Q: What does DD-r²SCANH with spin-orbit coupling give for LiZn2GaO4 [No. 82]?
A: The calculated E_gap is 4.88 eV.

Q: What does HSE06 give for Ba4CuNiTi2O12 [No. 12]?
A: The calculated E_gap is 1.69 eV.

Task: estimate the r2SCAN result for Hg3Pt2Ir3Te6 [No. 63].
Answer: calculated E_gap 0.00 eV

Q: What does HSE06 give for Mg5InAl9Te20 [No. 82]?
A: The calculated E_gap is 2.72 eV.

Task: estimate the HSE06 result for Ag2GeF6 [P321].
Answer: calculated E_gap 4.10 eV

Task: estimate the r²SCAN+U result for Ba24Co7O36(CO4) [No. 115].
Answer: calculated E_gap 1.01 eV

Q: What does r2SCAN give for OsAs2Se [No. 14]?
A: The calculated E_gap is 0.05 eV.

Q: What does r2SCAN give for BaZr4N6 [P2/m]?
A: The calculated E_gap is 1.37 eV.

Q: What does HSE06 give for CaTe2O5 [No. 60]?
A: The calculated E_gap is 3.90 eV.

Q: What does HSE06 give for MgC2O4 [No. 14]?
A: The calculated E_gap is 5.30 eV.

Task: estimate the HSE06 result for RbBa3TaO6 [No. 167].
Answer: calculated E_gap 5.07 eV

Task: estimate the r2SCAN result for TcAl [No. 221] (treated as non-magnetic).
Answer: calculated E_gap 0.00 eV

Q: What does HSE06 give for SbB7O12 [P-1]?
A: The calculated E_gap is 6.08 eV.

Q: What does HSE06 give for Li3SrSiO3N [No. 2]?
A: The calculated E_gap is 4.83 eV.

Q: What does r2SCAN give for Sc11V8C19 [No. 160]?
A: The calculated E_gap is 0.00 eV.

Task: estimate the an optimally tuned hybrid with spin-orbit coupling result for ZnWO4 [P2/c].
Answer: calculated E_gap 4.82 eV

Q: What does HSE06 give for Ag12Ti5SnS18 [No. 4]?
A: The calculated E_gap is 1.24 eV.

Q: What does r²SCAN+rVV10 give for Cd3PtS4 [P-43m]?
A: The calculated E_gap is 0.00 eV.

Q: What does r2SCAN give for Zn8Hf12N9 [No. 143] (treated as non-magnetic)?
A: The calculated E_gap is 0.00 eV.

Task: estimate the r2SCAN result for SrPoO3 [No. 33].
Answer: calculated E_gap 2.91 eV

Q: What does r2SCAN give for ScNi4Ge [Cmmm]?
A: The calculated E_gap is 0.00 eV.

Q: What does r²SCAN+D4 give for As2Se3 [C2/m]?
A: The calculated E_gap is 0.76 eV.
As measured, As2Se3 (P21/c) has a band gap of 1.99 eV (an indirect gap, at 10 K, by electroabsorption, on a single crystal).

Q: What does HSE06 give for HgTe [No. 180]?
A: The calculated E_gap is 0.00 eV.
In experiments on HgTe (phase not stated), the band gap is 0.0 eV (zero-gap material).

Q: What does r2SCAN give for AgNb2O6 [No. 60]?
A: The calculated E_gap is 0.68 eV.

Task: estimate the DD-RSH-CAM result for Sm2MgSiO6 [No. 14] (remark: 4f levels left out).
Answer: calculated E_gap 7.65 eV

Q: What does r2SCAN give for SrSO4 [P21/c]?
A: The calculated E_gap is 6.86 eV.

Q: What does r²SCAN+U give for Mg4NbV4P15O48 [No. 1]?
A: The calculated E_gap is 1.54 eV.

Q: What does r2SCAN give for Cs3Ge13Si4 [No. 227]?
A: The calculated E_gap is 0.00 eV.

Task: estimate the DD-RSH-CAM with spin-orbit coupling result for spinel CdIn2Se4.
Answer: calculated E_gap 1.39 eV
Measurements on CdIn2Se4 (α, P-42m) find a band gap of 1.51 eV (indirect, absorption edge).

Q: What does HSE06 give for Mg3SeS2 [No. 71]?
A: The calculated E_gap is 3.24 eV.

Q: What does r2SCAN give for Ga7TcSi7O24(PO4) [No. 1]?
A: The calculated E_gap is 0.62 eV.

Q: What does HSE06 give for Mg3CrN4 [No. 121]?
A: The calculated E_gap is 2.63 eV.